Calculated properties

| formula | space group | system | experimental value | theory | remark | result |
|---|---|---|---|---|---|---|
| Cs2Ba2AsSb | #99 | - | - | SevenNet-0 (machine-learned potential) | doubtful: it relaxed to a cell whose proportions differ from the given one's by over 8% | G_Hill 6.93 GPa; isotropic Young's modulus in the Voigt–Reuss–Hill (VRH) scheme 18.01 GPa; stiffness matrix element C11 22.98 GPa; stiffness matrix element C12 10.81 GPa; stiffness matrix element C13 10.33 GPa; stiffness matrix element C33 25.87 GPa |
| InGa2Al3As6 | #156 | same cell size and shape as InGa2Al3P6 | - | PBEsol | - | G_Hill 33.21 GPa; isotropic Young's modulus in the Voigt–Reuss–Hill (VRH) scheme 90.46 GPa; stiffness matrix element C11 157.2 GPa; stiffness matrix element C12 92.65 GPa; stiffness matrix element C13 72.04 GPa |
| gadolinium aluminum garnet (Gd3Al5O12) | #230 | - | - | r2SCAN | - | G_Hill 108.8 GPa; isotropic Young's modulus in the Voigt–Reuss–Hill (VRH) scheme 272.9 GPa; stiffness matrix element C11 331.4 GPa; stiffness matrix element C12 111.7 GPa; stiffness matrix element C44 108.1 GPa; maximum local spin moment 6.930 μB |
| InAlPSb | #156 | - | - | r2SCAN | - | G_Hill 32.30 GPa; isotropic Young's modulus in the Voigt–Reuss–Hill (VRH) scheme 82.33 GPa; stiffness matrix element C11 108.2 GPa; stiffness matrix element C12 41.42 GPa; stiffness matrix element C13 29.38 GPa |
| Nb3Co2RuSi3 | #156 | - | - | SevenNet-l3i5 (machine-learned potential) | - | G_Hill 27.83 GPa; isotropic Young's modulus in the Voigt–Reuss–Hill (VRH) scheme 79.36 GPa; stiffness matrix element C11 193.7 GPa; stiffness matrix element C12 171.4 GPa; stiffness matrix element C13 161.0 GPa; stiffness matrix element C33 234.7 GPa |
| FeCo5 | Cmmm | - | - | EAM (force field) | - | G_Hill 53.72 GPa; isotropic Young's modulus in the Voigt–Reuss–Hill (VRH) scheme 145.5 GPa; Poisson's ratio (Voigt–Reuss–Hill average) 0.355; aggregate compressional wave velocity V_P 5.252 km/s; isotropic aggregate V_S 2.492 km/s; elastic-constant Debye temperature T_D 372.9 K |
| RbNa2Bi | Pmmn | - | - | PBEsol | - | G_Hill 6.67 GPa; isotropic Young's modulus in the Voigt–Reuss–Hill (VRH) scheme 16.81 GPa; Poisson's ratio (Voigt–Reuss–Hill average) 0.261; aggregate compressional wave velocity V_P 2.334 km/s; isotropic aggregate V_S 1.328 km/s; elastic-constant Debye temperature T_D 131.4 K |
| Fr8Pd4Bi3Sb | Imm2 | - | - | PET-MAD-S 1.6 (machine-learned potential) | - | G_Hill 6.65 GPa; isotropic Young's modulus in the Voigt–Reuss–Hill (VRH) scheme 17.87 GPa; Poisson's ratio (Voigt–Reuss–Hill average) 0.342; aggregate compressional wave velocity V_P 1.945 km/s; isotropic aggregate V_S 0.953 km/s; elastic-constant Debye temperature T_D 91.73 K |
| GaAlBAs3 | #8 | same cell size and shape as GaAlBP3 | - | r2SCAN | - | G_Hill 65.12 GPa; isotropic Young's modulus in the Voigt–Reuss–Hill (VRH) scheme 170.4 GPa; Poisson's ratio (Voigt–Reuss–Hill average) 0.308; aggregate compressional wave velocity V_P 6.627 km/s; isotropic aggregate V_S 3.488 km/s |
| Sr4MgZn3Ge4 | #44 | - | - | SevenNet-0 (machine-learned potential) | - | G_Hill 12.89 GPa; isotropic Young's modulus in the Voigt–Reuss–Hill (VRH) scheme 34.54 GPa; Poisson's ratio (Voigt–Reuss–Hill average) 0.339; aggregate compressional wave velocity V_P 3.399 km/s; isotropic aggregate V_S 1.676 km/s; elastic-constant Debye temperature T_D 189.2 K |
| Mg2GaAl3O8 | #160 | - | - | PBEsol | - | G_Hill 99.68 GPa; isotropic Young's modulus in the Voigt–Reuss–Hill (VRH) scheme 254.1 GPa; stiffness matrix element C11 353.3 GPa; stiffness matrix element C12 120.0 GPa; stiffness matrix element C13 95.65 GPa |
| TeAsBr | #156 | - | - | PET-OMat-S+D3(BJ) (machine-learned potential) | - | G_Hill 14.40 GPa; isotropic Young's modulus in the Voigt–Reuss–Hill (VRH) scheme 35.33 GPa; energy relative to the C2/m phase -22.63 meV atom⁻¹; Poisson's ratio (Voigt–Reuss–Hill average) 0.227 |
| cubic perovskite cesium lead chloride | - | - | shear modulus 5.67 GPa (cubic perovskite, 323 K, Hill average of single-crystal constants, pulse ultrasonic elastic constants), C44 5.04 GPa (by ultrasound), Poisson's ratio 0.373 (cubic perovskite, 323 K, Hill average of single-crystal constants, pulse ultrasonic elastic constants) | LDA | - | G_Hill 11.31 GPa; isotropic Young's modulus in the Voigt–Reuss–Hill (VRH) scheme 30.24 GPa; stiffness matrix element C11 74.77 GPa; stiffness matrix element C12 8.76 GPa; stiffness matrix element C44 4.43 GPa; Poisson's ratio (Voigt–Reuss–Hill average) 0.336 |
| Ru4ZnGa5 | #123 | - | - | HSE06 | doubtful | G_Hill 84.28 GPa; isotropic Young's modulus in the Voigt–Reuss–Hill (VRH) scheme 219.4 GPa; stiffness matrix element C44 67.38 GPa; Poisson's ratio (Voigt–Reuss–Hill average) 0.302; aggregate compressional wave velocity V_P 5.483 km/s; isotropic aggregate V_S 2.921 km/s |
| CdGeS2 | #123 | - | - | PET-OMat-S (machine-learned potential) | - | G_Hill 35.28 GPa; isotropic Young's modulus in the Voigt–Reuss–Hill (VRH) scheme 90.07 GPa; stiffness matrix element C11 113.6 GPa; stiffness matrix element C12 56.86 GPa; stiffness matrix element C13 33.14 GPa; stiffness matrix element C33 130.8 GPa |
| Y4Co4Ga | C2/m | - | - | SevenNet-0 (machine-learned potential) | - | G_Hill 14.00 GPa; isotropic Young's modulus in the Voigt–Reuss–Hill (VRH) scheme 39.61 GPa; Poisson's ratio (Voigt–Reuss–Hill average) 0.414; aggregate compressional wave velocity V_P 3.887 km/s; isotropic aggregate V_S 1.486 km/s; elastic-constant Debye temperature T_D 187.3 K |